First-principles data

Q: What does r2SCAN give for Ge4PdRh3 [Pm]?
A: The enthalpy of formation is -0.55 eV/atom.

Q: What does r2SCAN give for Co2TiV [P4/mmm]?
A: The average atomic basin volume of titanium from Bader analysis is 9.5 Å³, the average atomic basin volume of vanadium from Bader analysis is 10.8 Å³ and the average atomic basin volume of cobalt from Bader analysis is 15.2 Å³.

Q: What does r2SCAN give for CoGe [C2/m]?
A: The computed VBM–CBM gap is 0.00 eV.
Experimentally, CoGe (P213) has a band gap of 0 eV (metallic, no gap).

Task: estimate the r2SCAN result for Al2Ca5N8Si2 [Pbcn].
Answer: volume 12.9 A^3/atom

Task: estimate the r2SCAN result for Ag2Au4Cu3 [C2/m].
Answer: volume 15.6 A^3/atom

Q: What does r2SCAN give for ZrPtAuIn [F-43m]?
A: The CIE 1976 lightness is 75, the CIELAB red-green coordinate a* is 0.00, the CIELAB b* (+ yellow, − blue) is 4 and the C* is 4.

Task: estimate the r2SCAN result for Ta4NiPt [P4/mcc].
Answer: imaginary part of the interband dielectric function at 3 eV 17 and imaginary part of the interband dielectric function at 5 eV 12

Task: estimate the r2SCAN result for Ga2Nb5Sn [Fmmm].
Answer: DOS at E_F 0.67 per eV per atom

Q: What does r2SCAN give for Ca4H5N [Immm]?
A: The average Bader charge of Ca is 1.46 e, the average Bader charge of N is -1.99 e and the average Bader charge of H is -0.77 e.

Q: What does r2SCAN+rVV10 give for Na2SrThSe4 [P2/m]?
A: The E(VB) − E(VB−1) is 0.01 eV.

Task: estimate the r2SCAN+rVV10 result for Rh4InBi12 [Im-3].
Answer: CIE 1976 lightness 83, CIELAB red-green coordinate a* -2, CIELAB b* (+ yellow, − blue) 1 and C* 2

Task: estimate the r2SCAN result for Zr3Ti2Pt3 [P63/mcm].
Answer: total magnetic moment per atom 0.00 μ_B/atom

Task: estimate the r2SCAN result for MgO4W [Pbcn].
Answer: enthalpy of formation -2.60 eV/atom
As measured, MgO4W (P2/c) has a formation enthalpy of -366.3 kcal/mol (298 K).

Task: estimate the r2SCAN result for RhZn3 [Pm-3m].
Answer: average Bader charge of Rh -0.67 e and average Bader charge of Zn 0.22 e

Q: What does r2SCAN+rVV10 shifted to the HSE06 gap give for CsPSe4Sr [P21/m]?
A: The refractive index at 51° from [001] at a wavelength of 589 nm is 2.24, the n_b(589 nm) is 2.34 and the principal refractive index at 589 nm (31° from a) is 2.34.

Task: estimate the r2SCAN shifted to the HSE06 gap result for CsEuO12P4 [P21/c].
Answer: zero-frequency electronic refractive index 1.60, clamped-ion dielectric permittivity ε(∞) 2.55, refractive index n (λ = 589 nm) 1.61, static electronic birefringence 0.023, birefringence at a wavelength of 589 nm 0.029 and Abbe coefficient 50

Q: What does r2SCAN give for CoCu2La3 [Pnma]?
A: The 5d orbital population per La atom (occupied states) is 2.4, the E_F-referenced center of mass of the occupied La 5d partial DOS is -1.71 eV, the 4f orbital population per La atom (occupied states) is 0.2, the E_F-referenced center of mass of the occupied La 4f partial DOS is -1.50 eV, the 3d orbital population per Co atom (occupied states) is 7.9 and the E_F-referenced center of mass of the occupied Co 3d partial DOS is -1.56 eV.

Task: estimate the r2SCAN+rVV10 result for ZnC6H2O4N2·2H2O [P-1].
Answer: K/μ 2.12, speed of sound (longitudinal) 4.77 km s⁻¹, shear wave velocity 2.57 km s⁻¹, average speed of sound 2.87 km s⁻¹, Debye temperature 409 K and minimum lattice thermal conductivity κ_min 1.3 W m-1 K-1

Task: estimate the r2SCAN result for Si2YZr2 [P4/mbm].
Answer: computed VBM–CBM gap 0.00 eV

Task: estimate the r2SCAN+rVV10 result for AgAs2InRb2 [Ibam].
Answer: V_zz(In) -2.40 ×10²¹ V/m², asymmetry parameter of the electric field gradient at In 0.16, unsigned quadrupole coupling constant (QCC) of In 44.8 MHz, highest-frequency In NQR line 7.45 MHz, V_zz(As) -6.65 ×10²¹ V/m² and asymmetry parameter of the electric field gradient at As 0.11

Q: What does r2SCAN give for SnSr [Pnma]?
A: The average Bader charge of Sr is 1.33 e and the average Bader charge of Sn is -1.33 e.

Task: estimate the r2SCAN+rVV10 result for KAgReCl6 [P-31c].
Answer: electron effective mass 9.00 m₀

Q: What does r2SCAN+rVV10 give for C12H34Gd2N2O26P4 [P-1]?
A: The average atomic basin volume of nitrogen from Bader analysis is 8.6 Å³, the average atomic basin volume of hydrogen from Bader analysis is 3.6 Å³, the average atomic basin volume of gadolinium from Bader analysis is 13.9 Å³, the average atomic basin volume of carbon from Bader analysis is 7.5 Å³, the average atomic basin volume of phosphorus from Bader analysis is 3.4 Å³ and the average atomic basin volume of oxygen from Bader analysis is 17.3 Å³.

Q: What does HSE06 give for CoCuF5 [Immm]?
A: The computed minimum direct band gap is 2.69 eV.

Task: estimate the r2SCAN result for BiInMg4 [P4/mmm].
Answer: computed band gap including spin-orbit coupling 0.00 eV

Q: What does r2SCAN give for NiZr3 [P4/mmm]?
A: The ω_p is 3.96 eV, the square root of the mean-square Fermi velocity is 3.81 ×10⁵ m/s, the figure of merit ρ_0λ is 12.9 ×10⁻¹⁶ Ω m², the min. plasma freq. is 3.82 eV, the maximum plasma frequency is 4.04 eV and the ρ_0λ along the best axis is 12.7 ×10⁻¹⁶ Ω m².

Q: What does r2SCAN+rVV10 give for α-PbSnF4 [P4/nmm]?
A: The electron effective mass is 0.67 m₀.

Q: What does r2SCAN give for O2Pb2SeSr [P21/m]?
A: The computed VBM–CBM gap is 2.31 eV.

Q: What does r2SCAN give for Ac5Bi2O10Cl [C2/m]?
A: The m_e* at 15° from the ab-plane normal is 1.2 m₀, the electron m* (∥ b) is 1.3 m₀ and the m_e* (15° from [100]) is 5.2 m₀.

Task: estimate the r2SCAN+U+rVV10 result for Fe(SO4)2 [C2/m].
Answer: mean local plus induced spin moment per Fe atom 4 Bohr magnetons

Task: estimate the r2SCAN+rVV10 shifted to the HSE06 gap result for O3P2 [P21].
Answer: zero-frequency electronic refractive index 1.87, clamped-ion dielectric permittivity ε(∞) 3.51, refractive index n (λ = 589 nm) 1.92, static electronic birefringence 0.162, birefringence at a wavelength of 589 nm 0.190 and Abbe coefficient 25

Task: estimate the r2SCAN result for CdO6Se2Sr [P21/c].
Answer: shortest Se–O bond length 1.70 Å, shortest Cd–O bond length 2.23 Å and shortest Sr–O bond length 2.47 Å